According to PBEsol, the (001) surface of PdNi in C2/m (13.0 Å film) has a magnetization M of 0.54 μB per atom.

At the PBE level, the (110) face of B3 MgSe (12.6 Å film) (remark: doubtful: it includes the strain energy of another functional's geometry) shows a surface energy per unit area of 0.45 J m-2.

According to HSE03, the (010) face of AlSc3N4 in C2/m, #12 (6.2 Å film) (remark: doubtful: the cells may differ in a second way, such as a distortion that only some of them made, so their differences needn't come from the stated change) has a computed direct band gap of 2.003 eV.

At the SCAN level, a sheet of WReS4 shows a DOS near E_F (about ±0.4 eV) of 0.358 states/eV per atom.

According to SCAN, In substituting for Si (10-fold site) in TaTiGe2Si2 in C2, #5 (8.33% In) has a DOS near E_F (about ±0.4 eV) of 0.297 states/eV per atom.

According to r2SCAN, Ga4InAl3As8 in P3m1, #156 (remark: doubtful: it includes the strain energy of another functional's geometry) has an alloy formation enthalpy from the P3m1 parent compounds InGaAs2 and AlGaAs2 of -0.228 meV/atom.

At the SevenNet-l3i5+D3(BJ) (machine-learned potential) level, GaIn3Se3S in Cm, #8 shows a bulk modulus B of 30 GPa.

At the r2SCAN+rVV10 level, a neutral Te vacancy in trigonal Te in P3221 (under +1% of biaxial strain in the (0001) plane, 27-atom cell) (remark: doubtful) shows a net magnetic moment of the simulation cell (spin only) of 0.243 μ_B and a highest spin magnetic moment among all atomic sites of 0.047 μ_B.

According to PBEsol, Ni2CaSi in P6_3/mmc, #194 has a DOS near E_F (about ±0.2 eV) of 0.557 states/eV per atom.

According to MACE-MPA-0 (machine-learned potential), a neutral Hf vacancy defect in TiHfO4 in P2_1, #4 (24-atom cell, from the pure elements) has a ΔE_f of 14.86 eV.

According to PBE+D3(BJ), a two-dimensional crystal of BiSbTe3 in R3m, #160 (2 layers) has a mean distance to the closest neighbouring atom of 3.051 Å, a thickness between the outermost atoms of 17.55 Å and an average interlayer spacing of 10.09 Å.

According to PBE, the (010) face of SnSi2Ge3 in Imm2, #44 (6.1 Å film, hydrogen-capped) has a valence band maximum below the vacuum level of 4.27 eV.

At the PBE level, the (110) face of body-centered cubic Mo (11.2 Å film) shows a work function Φ of 4.49 eV. Experimentally, it has a work function of 4.95 eV ((110) face).

At the rigid-ion Morse (force field) level, ZrCaO3 in Imma, #74 shows an isotropic shear modulus μ (Hill approximation) of 94.51 GPa, a polycrystalline Young's modulus (Hill) of 242.7 GPa, a highest Gamma-point phonon wavenumber of the calculated cell of 924.1 1/cm, a Poisson's ratio (Voigt–Reuss–Hill average) of 0.284, a speed of sound (longitudinal, polycrystalline) of 8.330 km s⁻¹ and a speed of sound (shear waves, polycrystal) of 4.576 km s⁻¹. When ZrCaO3 (Pnma) is measured, the Young's modulus is 180 GPa (ceramic).

According to PBEsol, a (001)-oriented film of Hf3C2N (about 14 Å thick, with P for the outermost C) has a computed band gap of 0.00 eV.

At the rev-vdW-DF2 level, HfPt3Se4Te4 in P3m1 shows a ΔH_f of -0.47 eV per atom.

According to r2SCAN, a two-dimensional crystal of MoNbS4 in Cm, #8 (3 layers) has a work function Φ of 6.23 eV.

At the PBEsol level, Al substituting for Ga (site 2 of 4) in Ga4InSb5 in Cm, #8 (1 in 12) shows a substitutional energy of 0.03 eV.

According to r2SCAN, C substituting for N (next to 2 Ge and 2 Hf) in Hf3Ge3N8 in Imm2, #44 (3.12% C) has a length of lattice vector a of 5.969 Å, a lattice constant b of 6.247 Å, a c-axis lattice parameter of 9.053 Å, an average bond length at the dopant site (4 nearest neighbors) of 2.165 Å and a relative variation of the volume per atom of 0.614 %.

According to HSE06@PBE, Al2InSb3 in Imm2, #44 has a computed direct band gap of 1.444 eV.

At the PBEsol level, MgLi2C2O6 in P-1, #2 shows an average volume per atom of 9.1 A^3/atom.

According to HSE06, SnSSe in I4_1md, #109 has a computed band gap of 1.30 eV. Experimentally, SnSSe (alloy, P-3m1) has a band gap of 1.59 eV (nanostructure, diffuse reflectance).

According to PBEsol, the (100) face of WGeSi in I4mm, #107 (8.1 Å film) has a DOS near E_F (about ±0.2 eV) of 0.548 states/eV per atom.

At the HSE06@PBE level, a neutral native O interstitial in Mg2Sr2Li2O5 in P-3m1, #164 (33-atom cell) shows a computed maximum bandgap in the neighbourhood of the Fermi energy of 4.928 eV and a computed gap between the highest occupied and lowest unoccupied levels of 4.928 eV.

According to BLYP, the (100) face of PbAl in C2/m, #12 (10.6 Å film) has a DOS near E_F (about ±0.2 eV) of 0.598 states/eV per atom.

At the LDA level, the (100) surface of TaMoN in P4/nmm (4.6 Å film) (remark: doubtful: it includes the strain energy of another functional's geometry) shows a surface energy per unit area of 3.69 J m-2.

At the r2SCAN level, Nb2CSn MAX phase in P63/mmc shows a length of lattice vector a of 3.270 Å and a c-axis lattice parameter of 13.75 Å. Measurements on Nb2CSn (P63/mmc) find a = 3.227, c = 13.874 Å (synchrotron powder X-ray diffraction).

According to PBE, the (100) face of TiZrSi2 in Pmn2_1, #31 (3.7 Å film) has a work function Φ of 4.11 eV.

At the LDA level, Ga substituting for Pb (site 2 of 2) in SnPb2Se3 in C2/m, #12 (25% Ga) shows a length of lattice vector a of 21.61 Å, a lattice constant b of 4.168 Å, a c-axis lattice parameter of 7.235 Å, an average bond length at the dopant site (6 nearest neighbors) of 2.846 Å and a relative variation of the volume per atom of -4.888 %.

At the HSE06 level, AlIn2NP2 in P3m1, #156 shows a computed gap between the highest occupied and lowest unoccupied levels of 0.154 eV.

According to r2SCAN, H substituting for F in Rb2SiF6 in Fm-3m (1 in 24) has a length of lattice vector a of 8.380 Å, a mean distance between the dopant and the closest atom of 1.521 Å and a relative variation of the volume per atom of -0.159 %.

According to r2SCAN+SOC, FeB-type HfSi in Pnma, #62 has a DOS near E_F (about ±0.4 eV) of 0.244 states/eV per atom.